Calculated properties

Within r2SCAN, NbVO5 (Cc) (+2% uniaxial strain along [010]) is found to have a lattice constant a of 12.30 Å, a lattice constant b of 4.876 Å, a lattice constant c of 5.472 Å, a density of 4.683 g/cm³, a mean distance to the nearest neighbour of 1.774 Å and a shortest distance from O to its first shell of neighbours of 1.629 Å. Within PBEsol, LaMg2Rh (Cmcm) is found to have a lattice constant a of 4.051 Å, a lattice constant b of 10.29 Å, a lattice constant c of 8.586 Å, a density of 5.389 g/cm³ and a mean distance to the nearest neighbour of 2.787 Å. C2NZr6 (P-31m) was studied in r2SCAN, where its lattice constant a equals 5.736 Å, its lattice constant c equals 5.386 Å, its density equals 6.335 g/cm³ and its mean distance to the nearest neighbour equals 2.289 Å. Within r2SCAN, Ga3Pd2RhSc3 (P-62m) is found to have a lattice constant a of 7.326 Å, a lattice constant c of 3.272 Å, a density of 7.203 g/cm³ and a mean distance to the nearest neighbour of 2.686 Å. Within r2SCAN, BaPd2Ga (R-3m) (-1% biaxial strain in the (0001) plane) is found to have a lattice constant a of 4.377 Å, a density of 7.454 g/cm³, a mean distance to the nearest neighbour of 2.772 Å, a longest distance from Ba to its first shell of neighbours of 3.786 Å and a strain normal to the (0001) plane of 0.842 %. IrNiSr (Imma) was studied in r2SCAN, where its lattice constant a equals 5.247 Å, its lattice constant b equals 5.373 Å, its lattice constant c equals 7.580 Å, its density equals 10.52 g/cm³, its mean distance to the nearest neighbour equals 2.794 Å and its shortest distance from Ni to its first shell of neighbours equals 2.668 Å. Ni2SSe3 (C2/m) (-0.75% equibiaxial strain in (010)) was studied in r2SCAN+D3(BJ), where its lattice constant a equals 11.42 Å, its lattice constant b equals 3.508 Å, its lattice constant c equals 11.35 Å, its density equals 6.300 g/cm³, its mean distance to the nearest neighbour equals 2.325 Å and its shortest distance from Ni to its first shell of neighbours equals 2.238 Å. Within r2SCAN, Au6Al (R-3) (at 5 GPa) is found to have a lattice constant a of 11.83 Å, a lattice constant c of 2.902 Å, a density of 17.11 g/cm³, a mean distance to the nearest neighbour of 2.610 Å, a shortest distance from Au to its first shell of neighbours of 2.610 Å and a longest distance from Au to its first shell of neighbours of 2.941 Å. Within r2SCAN, BaF6Rh (R-3m) is found to have a lattice constant a of 7.455 Å, a lattice constant c of 7.183 Å, a density of 5.104 g/cm³ and a mean distance to the nearest neighbour of 2.027 Å. Mn3Rh (P-4m2) was studied in PBEsol, where its lattice constant a equals 3.599 Å, its lattice constant c equals 3.645 Å, its density equals 9.418 g/cm³, its mean distance to the nearest neighbour equals 2.531 Å, its shortest distance from Mn to its first shell of neighbours equals 2.531 Å and its longest distance from Mn to its first shell of neighbours equals 2.592 Å. La5P4Sb (C2/m) (+0.5% biaxial strain in the (001) plane) was studied in PBEsol, where its lattice constant a equals 14.32 Å, its lattice constant b equals 4.298 Å, its lattice constant c equals 10.52 Å, its density equals 5.550 g/cm³, its mean distance to the nearest neighbour equals 2.983 Å and its shortest distance from Sb to its first shell of neighbours equals 3.138 Å. Ni4Sc3Zn2 (C2/m) was studied in r2SCAN, where its lattice constant a equals 7.581 Å, its lattice constant b equals 4.420 Å, its lattice constant c equals 7.945 Å, its density equals 6.307 g/cm³, its mean distance to the nearest neighbour equals 2.510 Å and its β of the conventional cell equals 98.24 °. Hf3N2Ti (Amm2) (+0.5% equibiaxial strain in (001)) was studied in r2SCAN, where its lattice constant a equals 3.209 Å, its lattice constant b equals 7.551 Å, its lattice constant c equals 7.251 Å, its density equals 11.55 g/cm³, its mean distance to the nearest neighbour equals 2.165 Å and its shortest distance from Ti to its first shell of neighbours equals 2.114 Å. Al4Pt2Ti (R-3m) was studied in r2SCAN, where its lattice constant a equals 4.276 Å, its lattice constant c equals 20.88 Å, its density equals 8.228 g/cm³ and its mean distance to the nearest neighbour equals 2.553 Å. Within r2SCAN+D3(BJ), C18H4Cl4As4S4 (P-1) (external pressure of 2 GPa) is found to have a lattice constant a of 6.774 Å, a lattice constant b of 8.059 Å, a density of 2.716 g/cm³, a mean distance to the nearest neighbour of 1.452 Å, a shortest distance from H to its first shell of neighbours of 1.079 Å and a longest distance from H to its first shell of neighbours of 1.082 Å. NbAu4 (I4/m) was studied in r2SCAN, where its lattice constant a equals 6.408 Å, its lattice constant c equals 4.238 Å, its density equals 16.81 g/cm³ and its mean distance to the nearest neighbour equals 2.844 Å. ScAl3N4 (P-43m) was studied in HSE06, where its lattice constant a equals 4.495 Å, its density equals 3.327 g/cm³ and its mean distance to the nearest neighbour equals 1.931 Å. Within r2SCAN, HgTa8 (I4/mmm) (under uniaxial strain of +0.8% in the [110] direction) is found to have a lattice constant a of 9.790 Å, a lattice constant c of 3.446 Å, a density of 16.57 g/cm³, a mean distance to the nearest neighbour of 2.840 Å, a shortest distance from Hg to its first shell of neighbours of 2.914 Å and a longest distance from Hg to its first shell of neighbours of 3.446 Å. Cd7SeTe7Zn (Pmm2) was studied in HSE06, where its lattice constant a equals 4.563 Å, its lattice constant b equals 9.162 Å, its lattice constant c equals 12.91 Å, its density equals 5.615 g/cm³ and its mean distance to the nearest neighbour equals 2.763 Å. WCo2 (Fd-3m) (spins ferromagnetic) was studied in PBEsol, where its lattice constant a equals 6.529 Å, its density equals 14.40 g/cm³ and its mean distance to the nearest neighbour equals 2.441 Å. Within r2SCAN, WC-type BRu (external pressure of 6 GPa) is found to have a lattice constant a of 2.840 Å, a lattice constant c of 2.834 Å, a density of 9.382 g/cm³, a mean distance to the nearest neighbour of 2.167 Å, a shortest distance from B to its first shell of neighbours of 2.167 Å and a longest distance from B to its first shell of neighbours of 2.167 Å. In experiments on BRu (WC type, P-6m2) at ambient pressure, a = 2.852, c = 2.855 Å. Within HSE06, BiLi6O8Ta (Fmm2) (under uniaxial strain of -2% in the [010] direction) is found to have a lattice constant a of 12.01 Å, a lattice constant b of 11.90 Å, a lattice constant c of 8.628 Å, a density of 6.031 g/cm³, a mean distance to the nearest neighbour of 1.974 Å and a shortest distance from Bi to its first shell of neighbours of 2.000 Å. AsW (Pnma) (+3% equibiaxial strain in (001)) was studied in r2SCAN, where its lattice constant a equals 6.292 Å, its lattice constant b equals 3.497 Å, its lattice constant c equals 6.140 Å, its density equals 12.72 g/cm³, its mean distance to the nearest neighbour equals 2.558 Å and its shortest distance from W to its first shell of neighbours equals 2.558 Å. Within PBEsol, NiPtBi2O8 (P2/m) is found to have a lattice constant a of 4.657 Å, a lattice constant b of 6.617 Å, a lattice constant c of 4.718 Å, a density of 9.135 g/cm³, a mean distance to the nearest neighbour of 1.993 Å and a β of the conventional cell of 90.71 °. Within HSE06+D3, C18H12P4 (P-1) (external pressure of 1 GPa) is found to have a lattice constant a of 5.366 Å, a lattice constant b of 7.860 Å, a lattice constant c of 10.04 Å, a density of 1.445 g/cm³, a mean distance to the nearest neighbour of 1.200 Å and a shortest distance from C to its first shell of neighbours of 1.080 Å. Ag2F5In (Cmcm) (+1% equibiaxial strain in (010)) was studied in r2SCAN, where its lattice constant a equals 4.274 Å, its lattice constant b equals 12.48 Å, its lattice constant c equals 10.48 Å, its density equals 5.059 g/cm³, its mean distance to the nearest neighbour equals 2.134 Å and its shortest distance from F to its first shell of neighbours equals 2.042 Å. Within r2SCAN, AlNTi2 (P6_3/mmc) (-0.75% equibiaxial strain in (11-20)) is found to have a lattice constant a of 2.967 Å, a lattice constant c of 13.51 Å, a density of 4.383 g/cm³, a mean distance to the nearest neighbour of 2.252 Å, a shortest distance from Al to its first shell of neighbours of 2.800 Å and a longest distance from Al to its first shell of neighbours of 2.992 Å. When unstrained AlNTi2 (H phase, P63/mmc) is measured, the density is 4.31 g/cm³ (298 K, from X-ray lattice parameters). When unstrained AlNTi2 (hexagonal H phase, P63/mmc) is measured, a = 2.991 Å. Within r2SCAN+D3(BJ), AgC4N3 (Ima2) is found to have a lattice constant a of 7.844 Å, a lattice constant b of 9.505 Å, a lattice constant c of 6.384 Å, a density of 2.762 g/cm³ and a mean distance to the nearest neighbour of 1.312 Å. Experimentally, AgC4N3 (Ima2) has a = 8.064, b = 9.777, c = 6.279 Å (single crystal, 100 K, single-crystal X-ray diffraction, on the paper's own axes). MoO6TaV2 (R3) was studied in r2SCAN, where its lattice constant a equals 4.980 Å, its lattice constant c equals 14.95 Å, its density equals 7.367 g/cm³, its mean distance to the nearest neighbour equals 2.014 Å, its shortest distance from Ta to its first shell of neighbours equals 2.034 Å and its longest distance from Ta to its first shell of neighbours equals 2.110 Å. InSb (Cmcm) (external pressure of 1 GPa) was studied in r2SCAN, where its lattice constant a equals 6.047 Å, its lattice constant b equals 6.139 Å, its lattice constant c equals 18.15 Å, its density equals 6.997 g/cm³, its mean distance to the nearest neighbour equals 2.959 Å and its shortest distance from Sb to its first shell of neighbours equals 2.850 Å. Experiment gives InSb (F-43m) at ambient pressure a density of 5.78 g/cm³ (300 K). SnTe2 (P63mc) (-3% uniaxial strain along [0001]) was studied in r2SCAN+D3(BJ), where its lattice constant a equals 4.183 Å, its lattice constant c equals 12.35 Å, its density equals 6.634 g/cm³, its mean distance to the nearest neighbour equals 2.971 Å, its shortest distance from Sn to its first shell of neighbours equals 2.965 Å and its longest distance from Sn to its first shell of neighbours equals 2.984 Å. Sr2Mo2CP2 (C2/m) (+1% biaxial strain in the (100) plane) was studied in r2SCAN, where its lattice constant a equals 11.55 Å, its lattice constant b equals 3.949 Å, its lattice constant c equals 7.384 Å, its density equals 5.134 g/cm³, its mean distance to the nearest neighbour equals 2.350 Å and its shortest distance from Sr to its first shell of neighbours equals 2.852 Å.